ThZr₂O₆ (thorium zirconium oxide) in P3̄1m; r²SCAN; net magnetic moment 0.00 μB per atom
TaSn2 in Fddd; r²SCAN; net magnetic moment 0.00 μB per atom
BaRuH8 in Cmcm; r²SCAN; formation energy -0.30 eV per atom
CsH (cesium hydride) in Ibam; HSE06; calculated band gap 3.25 eV [measured: CsH (Fm-3m): band gap = 4.4 eV (at zero pressure)]
YHg₃Br₆ (yttrium mercury bromide) in C2/m; r2SCAN+rVV10; net magnetic moment 0.00 μB per atom
CaLu₂O₄ (calcium lutetium oxide) in R3m; r²SCAN; calculated band gap 4.37 eV
B19 AuTi martensite; r²SCAN; largest atomic moment 0.97 μB; magnetisation 0.00 T; size of the spin polarisation at Fermi level 0.0 %; lead of parallel spins over the best other order -10 meV per magnetic atom [measured: ordered moment = 0.15 μB (orthorhombic Pmma, for Ti, neutron diffraction)]
Pt₂NiGa intermetallic in I4/mmm; r²SCAN; density 15.60 g/cm³; energy above competing phases -12 meV/atom; cohesive energy 5.17 eV/atom; states at Fermi level 0.49 per eV per atom
BaPtO₃ (barium platinum oxide) in C2/m; r²SCAN; formation energy -1.72 eV per atom
YNiO₃ (yttrium nickel oxide) in Pnma; GGA-PBE; bulk modulus 178 GPa
LuCuSn in F-43m; r²SCAN; shear modulus 58 GPa; Young's modulus 143 GPa
LiFeAs (lithium iron arsenide) in Pnma; r²SCAN; largest atomic moment 2.91 μB; magnetisation 0.00 T; size of the spin polarisation at Fermi level 0.0 %; lead of parallel spins over the best other order -189 meV per magnetic atom
FeS₃Si in R3c; HSE06; calculated least direct gap 2.78 eV
Tl2SeCl4 in P4/mmm; r2SCAN+rVV10; calculated least direct gap 1.80 eV
NiPt₂Zn intermetallic in P4/mmm; r²SCAN; shear modulus 77.9 GPa; Young's modulus 208 GPa
As₄MnSi₂Zn in I4̄; r²SCAN; lead of parallel spins over the best other order -14 meV per magnetic atom
FeH₂MnO₄ in Cc; r2SCAN+U; formation energy -1.57 eV per atom
Rb2PtS2 in Immm; r²SCAN; electronic permittivity by r2SCAN 4.98
ClGeH₃ in Cmc2₁; r2SCAN+D4; density 2.29 g/cm³; energy above competing phases 43 meV/atom
BHf₂Se in P6₃/mmc; GGA-PBE; shear modulus 100 GPa; Young's modulus 243 GPa
CsFeO₂ (cesium iron oxide) in Cc; PBE+U; net magnetic moment 0.00 μB per atom
K2Ge2O3 in I213; r²SCAN; density 3.51 g/cm³; energy above competing phases 57 meV/atom; cohesive energy 4.17 eV/atom
ZnAuGaO3 in R3m; HSE06; calculated least direct gap 2.46 eV
CuScS₂ (copper scandium sulfide) in Pnma; DD-r2SCANH with spin-orbit coupling; excess of the least direct gap over the band gap by DD-r2SCANH 0.21 eV